At the GGA-PBE level, the (001) face of scrutinyite-type SnO₂ (10.5 Å film) shows an ionization potential of 7.3 eV. Measurements on SnO2 (rutile, P42/mnm) find an ionisation energy of 8.5 eV. At the GGA-PBEsol level, the (010) face of S1 Sn1 in Pnma (4.0 Å film) shows an ionization potential of 5.2 eV. Measurements on S1 Sn1 (Pnma) find an ionisation energy of 4.71 eV (single crystal, 300 K, XPS).